Simulation summary

- Al8P3As5 [R3m, no. 160], neutral aluminum vacancy (site 8 of 8), supercell size: 48 atoms, reference: pure elements: DFT-PBE (remark: doubtful: it includes the strain energy of another functional's geometry) defect formation energy 3.72 eV
- HfReS2Te2 (110) [Imm2, no. 44], 10.5 Å thick layer: DFT-PBE nearest-neighbor distance averaged over all atoms 2.519 angstrom, separation of the film's two opposite outermost atomic planes 9.943 angstrom, shortest interatomic distance d_min 2.342 angstrom
- SnSi3 [P-4m2, no. 115], gallium dopant on a tin site, 1/8 substitution: revPBE calculated largest gap near EF 0.202 eV, calculated highest occupied to lowest unoccupied eigenvalue gap 0.000 eV
- 1T-HfSe2 [P-3m1], sheet, 3 layers: PBE+D3(BJ) valence band maximum below the vacuum level 5.43 eV
- HfZrO4 [P-4m2, no. 115], neutral zirconium self-interstitial, in-plane strain: -0.75% biaxial, plane: (001), cell size: 24 atoms, μi = μi(pure element): DFT-PBEsol (remark: doubtful: it includes the strain energy of another functional's geometry) defect formation energy 3.83 eV
- Ti2VPt [Fm-3m], neutral V vacancy, 32-atom cell, from the pure elements: DFT-r2SCAN (remark: doubtful) defect formation energy 0.45 eV
- MgHg2N2 [P-3m1, no. 164], neutral nitrogen vacancy, 35 atoms per supercell: DFT (LDA) density of states N(E) averaged over approximately EF ± 0.4 eV 0.396 states/eV per atom
- shandite (Ni3Pb2S2): DFT-PBE ΔHf -0.33 eV atom⁻¹
- Mo2CoNi [Pmmm], (110) surface, 4.3 Å film: DFT-PBE density of states N(E) averaged over approximately EF ± 0.2 eV 1.318 states/eV per atom
- Ni2GaSb [Pmn2_1, no. 31]: PET-OMat-S (machine-learned potential) ΔHf -0.24 eV atom⁻¹
- MgZn3O4 [Cm, no. 8]: DFT-PBE volume per atom 12.3 Å³ per atom
- Hf3ZrO8 [I-42m, no. 121], neutral hafnium vacancy (site 2 of 2), supercell size: 24 atoms, reference: pure elements: AM05 (remark: doubtful: it includes the strain energy of another functional's geometry) defect formation energy 16.95 eV
- WMoTe4, isolated sheet: DFT-PBE work function Φ 4.42 eV
- SnSi2Ge3 (100) [I-4m2, no. 119], H-capped slab of thickness 4.0 Å: HSE06@PBE calculated VBM–CBM gap 2.14 eV
- Ba3Al3Si2Ge [R32, no. 155]: revPBE+D3(BJ) (remark: doubtful: it includes the strain energy of another functional's geometry) mixing enthalpy with respect to P-6m2 BaAlGe and P-6m2 BaAlSi -0.552 meV/atom
- EuPtAl2Ga [Fmm2, no. 42]: DFT-PBEsol lattice parameter along the a axis 5.944 angstrom, length of lattice vector b 5.947 angstrom, length of lattice vector c 10.86 angstrom, volumetric mass density 8.143 g/cm^3, nearest-neighbor distance averaged over all atoms 2.616 angstrom, mean separation ⟨d⟩ between gallium and its 4 closest neighbors 2.615 angstrom
- B11 TiAg (100) [P4/nmm, no. 129], 10.2 Å thick layer: DFT-PBE work function Φ 3.62 eV
- HfSnO4 [Cmmm, no. 65], tungsten dopant on a tin site, in-plane biaxial strain of +1.6%, (100)-oriented ({110} in the tetragonal setting), 1 of 4 sites doped: DFT-PBE lattice parameter along the a axis 6.847 angstrom, length of lattice vector b 7.008 angstrom, length of lattice vector c 3.274 angstrom, average nearest-neighbor distance at the 6-coordinate dopant site 2.002 angstrom, volume change per atom 0.553 %
- H4FeMnO4 [P2/m, no. 10], isolated sheet, 1-layer slab: DFT (LDA) (remark: not the ground state) highest spin magnetic moment among all atomic sites 4.108 μ_B
- Sn4TeS3Se4 [P3m1, no. 156]: optB86b-vdW average electron effective mass 0.36 mₑ
- monoclinic GaTe: r2SCAN+D3(BJ) calculated minimum direct band gap 1.314 eV [lab value: band gap 1.7 eV (monoclinic)]
- NbW2Mo [Imm2, no. 44]: PET-OMAD-S (machine-learned potential) volume per atom 16.0 Å³ per atom
- Ir3Rh (010) [C2/m, no. 12], 5.4 Å thick layer: DFT (LDA) work function Φ 4.88 eV
- 1T-VTe2 [P-3m1, no. 164], isolated sheet, 2-layer slab: DFT (LDA) (remark: doubtful) work function Φ 4.92 eV [lab value: VTe2 (P-3m1): work function 4.7 eV (film, 1 layer, (001) face, 300 K, synchrotron photoemission)]
- TiTaSi4 (110) [F222, no. 22], 6.2 Å thick layer: DFT-r2SCAN nearest-neighbor distance averaged over all atoms 2.438 angstrom, separation of the film's two opposite outermost atomic planes 5.636 angstrom, shortest interatomic distance d_min 2.367 angstrom
- 1T-PtSe2, isolated sheet, 3-layer slab: DFT-PBE (remark: doubtful) density of states N(E) averaged over approximately EF ± 0.2 eV 0.147 states/eV per atom
- A-type Lu2O3 [P-3m1]: SevenNet-l3i5 (machine-learned potential) volume per atom 12.7 Å³ per atom [lab value: Lu2O3 (I213): volume 14.02 Å³/atom (diffraction)]
- RuNiAl4 [R-3m], (11-20) surface, 8.1 Å film: DFT-PBEsol nearest-neighbor distance averaged over all atoms 2.416 angstrom, separation of the film's two opposite outermost atomic planes 6.188 angstrom, shortest interatomic distance d_min 2.365 angstrom
- TiNbRu2 (110) [P4/mmm, no. 123], 8.6 Å thick layer: DFT-PBE work function Φ 4.43 eV
- In2AlAs2Sb [P3m1], (11-20) surface, 4.3 Å film: DFT-PBEsol valence band maximum below the vacuum level 5.18 eV
- LaCoSi (100) [P4/nmm, no. 129], 8.0 Å thick layer: optB86b-vdW density of states N(E) averaged over approximately EF ± 0.2 eV 0.576 states/eV per atom
- WGeSi [Cm, no. 8]: MACE-MPA-0 (machine-learned potential) bulk modulus B0 229 GPa